Benchmark for YCoGe (Pnma)

Band gap. Calculations give 0.00 eV with r²SCAN, 0.00 eV with GGA-PBEsol and 0.00 eV with r2SCAN+rVV10. Experiment gives 0 eV (a metal, no gap).